First-principles data

AlRhO3 [P6_3/mmc] by r2SCAN meta-GGA → V/N 9.9 Å^3/atom
InSn [P213] by r2SCAN meta-GGA → V/N 27.9 Å^3/atom
Na3LiTi2O6 [P3_112] by HSE06 hybrid DFT → V/N 10.3 Å^3/atom
KLaGeS4 [P21] by r2SCAN meta-GGA → V/N 27.1 Å^3/atom
LuScW2N6 [Pc] by r2SCAN meta-GGA → V/N 11.3 Å^3/atom
ZrS [P6_3/mmc] by r2SCAN meta-GGA → V/N 17.7 Å^3/atom; vs experimental value: ZrS (P4/nmm): volume 19.88 Å³/atom (diffraction)
CuAl2O4 [Fd-3m] by r2SCAN meta-GGA → V/N 9.4 Å^3/atom; vs experimental value: volume 9.40 Å³/atom (diffraction)
LiMg2Ga2 [P4/mbm] by r2SCAN meta-GGA → V/N 19.4 Å^3/atom
KGaH3 [P-1] by r2SCAN+rVV10 → V/N 17.8 Å^3/atom
Na2ZnSiSe4 [I-4] by r2SCAN+rVV10 → V/N 25.0 Å^3/atom
pyrargyrite Ag3SbS3 by r2SCAN+rVV10 → V/N 21.9 Å^3/atom; vs experimental value: volume 21.91 Å³/atom (diffraction)
LaPtAl4Ge2 [R-3m] by r2SCAN+rVV10 → V/N 20.3 Å^3/atom
Ba7Sr [P4/mmm] by r2SCAN meta-GGA → V/N 63.8 Å^3/atom
chalcopyrite BeSiN2 by r2SCAN meta-GGA → V/N 8.3 Å^3/atom; vs experimental value: BeSiN2 (Pna21): volume 8.36 Å³/atom (diffraction)
SiOS [Cmc2_1] by r2SCAN meta-GGA → V/N 19.4 Å^3/atom
SrAl2ThO6 [R32] by r2SCAN meta-GGA → V/N 10.7 Å^3/atom
LuTiNbO6 [R3] by r2SCAN meta-GGA → V/N 13.2 Å^3/atom
MgIn2Te3I2 [P3m1] by r2SCAN+rVV10 → V/N 34.8 Å^3/atom
Cs2Au [I4/mcm] by r2SCAN meta-GGA → V/N 55.0 Å^3/atom
NaCaBO3 [P6_3/m] by r2SCAN meta-GGA → V/N 12.7 Å^3/atom
NaI [P6_3/mmc] by r2SCAN+rVV10 → V/N 39.9 Å^3/atom; vs experimental value: NaI (Fm-3m): volume 33.90 Å³/atom (diffraction)
beta′-MoO3 by r2SCAN+rVV10 → V/N 12.8 Å^3/atom; vs experimental value: volume 13.34 Å³/atom (diffraction)
TlLu(SO4)2 [R-3] by r2SCAN+rVV10 → V/N 14.3 Å^3/atom
LiCaFeN2 [C2/m] by r2SCAN meta-GGA → V/N 13.7 Å^3/atom
KMgSb [P4/nmm] by r2SCAN+rVV10 → V/N 31.4 Å^3/atom; vs experimental value: volume 31.65 Å³/atom (diffraction)
BiHgF3 [R3m] by optB86b-vdW → V/N 19.1 Å^3/atom
Ba3SiO [P63/mmc] by HSE06 hybrid DFT → V/N 30.3 Å^3/atom
Y3C4Br2 [C2/m] by r2SCAN+rVV10 → V/N 18.9 Å^3/atom
CaLaSnH [P4/nmm] by r2SCAN meta-GGA → V/N 24.7 Å^3/atom
GeSiO4 [P-42_1m] by HSE06 hybrid DFT → V/N 8.5 Å^3/atom
AgNO3 [R3c] by r2SCAN+rVV10 → V/N 12.0 Å^3/atom; vs experimental value: AgNO3 (Pbca): volume 12.97 Å³/atom (diffraction)
BiSb [Fm-3m] by r2SCAN+rVV10 → V/N 31.6 Å^3/atom